beta-quartz germanium dioxide (P6<sub>2</sub>22) was studied in DFT-PBE (remark: doubtful: it includes the strain energy of another functional's geometry), where its formation energy equals -1.54 eV per atom. In experiments on GeO2 (phase not stated), the formation enthalpy is -580 kJ/mol, or -2.004 eV/atom (298 K).
Within DFT-PBE, TiAlAs<sub>2</sub> (P-4m2) is found to have a formation energy of -0.30 eV per atom.
Within DFT (LDA), SnC<sub>3</sub>O<sub>8</sub> (C2) is found to have a calculated band gap of 2.89 eV.
Within DFT (r2SCAN), Ni2GeSi (Pmc21) (+3% biaxial strain in the (001) plane) is found to have an average volume per atom of 13.0 Å³/atom.
Within PBEsol+D3(BJ), B3 zinc oxide (remark: without LO-TO splitting) is found to have a highest-frequency Γ mode without LO–TO splitting of 428 cm⁻¹. Experimentally, ZnO (P63mc) has a highest zone-centre phonon of 552 cm⁻¹ (the silent B1 mode, at 10 K, by inelastic neutron scattering, on a single crystal).
La<sub>2</sub>AgCuSi<sub>2</sub> (P-6m2) (+1.6% uniaxial strain along [0001], other dimensions held) was studied in DFT (LDA), where its average DOS within approximately ±0.2 eV of the Fermi level equals 0.680 states/eV per atom.
Within rev-vdW-DF2, AlB2N3 (Cm) is found to have a minimum first-shell coordination distance d<sub>min</sub> of Al of 1.771 angstrom and a distance from Al to its farthest first-shell neighbor of 1.995 angstrom.
GeSn5O6 (Cm) (on the lattice of CdSn5O6) was studied in DFT-PBE, where its direction-averaged hole mass m<sub>h</sub> (harmonic mean) equals 1.242 m_0.
Within MACE-MPA-0 (machine-learned potential), ordered Nb<sub>0.5</sub>Ta<sub>0.5</sub> (Pm-3m) is found to have a Voigt–Reuss–Hill shear modulus of 20.14 GPa, an isotropic Young's modulus in the Voigt–Reuss–Hill (VRH) scheme of 58.17 GPa, a single-crystal elastic constant C11 of 230.2 GPa, a single-crystal elastic constant C12 of 145.7 GPa, a single-crystal elastic constant C44 of 11.65 GPa and a VRH Poisson's ratio of 0.444.
CuHfN<sub>2</sub> (P3m1) was studied in PET-MAD-S 1.6 (machine-learned potential) (remark: without LO-TO splitting), where its highest-frequency Γ mode without LO–TO splitting equals 706 cm⁻¹.
Within DFT-PBEsol, AuCu<sub>3</sub>Sn<sub>4</sub> (C2/m) (-0.75% biaxial strain in the (001) plane) is found to have an average DOS within approximately ±0.2 eV of the Fermi level of 0.313 states/eV per atom and an E<sub>strain</sub> of 1.138 meV/atom.
Ti6CN5 (C2/m) (+2.25% biaxial strain in the (100) plane) was studied in DFT (r2SCAN), where its average volume per atom equals 9.9 Å³/atom.
Pb<sub>2</sub>HgS<sub>2</sub>Te (P3m1) was studied in DFT-PBE, where its formation energy equals -0.32 eV per atom.
Within DFT-PBE, Li3SeS2 (P4/mmm) (at 20 GPa) is found to have a cell length a of 2.732 angstrom, a c-axis lattice parameter of 9.955 angstrom, a mass density of 3.662 g/cm^3, a mean nearest-neighbor separation of 2.500 angstrom, a minimum first-shell coordination distance d<sub>min</sub> of Se of 2.682 angstrom and a distance from Se to its farthest first-shell neighbor of 2.732 angstrom.
Within rVV10, MnCoNiPb (F-43m) is found to have a formation energy of 0.27 eV per atom.
Within DFT (LDA), BAl2N2As (I-4m2) is found to have an average DOS within approximately ±0.2 eV of the Fermi level of 0.299 states/eV per atom.